| Formula | Space group | Case | Functional | Remark | Result | expt. |
|---|---|---|---|---|---|---|
| Sc2In2GaN5 | R-3m, no. 166 | neutral missing N atom (v_{N}) (next to 6 In), 30-atom cell | HSE06 | - | calculated widest gap near the Fermi level 1.403 eV; calculated gap between filled and empty levels 0.000 eV | - |
| C40 CrSi2 | - | - | PBEsol0 | - | calculated widest gap near the Fermi level 2.050 eV; calculated gap between filled and empty levels 2.050 eV | band gap = 0.4 eV (hexagonal C40, quoted from earlier experiments) |
| SrAl4O7 | C2/c | P substituting for Al (site 2 of 2), 1 in 16 | HSE06 | - | calculated widest gap near the Fermi level 3.985 eV; calculated gap between filled and empty levels 3.985 eV | SrAl4O7 (C2/c): optical gap = 5.11 eV (powder, doped with 15% Dy3+, combustion synthesis, UV absorption) |
| Ge2Bi2STe4 | R3m, no. 160 | neutral missing Te atom (v_{Te}) (next to 3 Ge), 36-atom cell | LDA | - | calculated widest gap near the Fermi level 0.289 eV; calculated gap between filled and empty levels 0.061 eV | - |
| CuFeBr2I2 | C2, no. 5 | neutral interstitial He (He_{i}), 30-atom cell | r²SCAN | not the ground state | calculated widest gap near the Fermi level 0.446 eV; calculated gap between filled and empty levels 0.446 eV | - |
| In2NP | P3m1, no. 156 | - | PBE0 | doubtful | calculated widest gap near the Fermi level 0.455 eV; calculated gap between filled and empty levels 0.455 eV | - |
| Na2CdMnCl6 | R3, no. 146 | - | HSE06 | - | calculated widest gap near the Fermi level 4.060 eV; calculated gap between filled and empty levels 4.060 eV; largest spin moment on one atom 4.579 μB | - |
| InAl2P2Sb | Imm2, no. 44 | - | HSE06 | - | calculated widest gap near the Fermi level 1.177 eV; calculated gap between filled and empty levels 1.177 eV | - |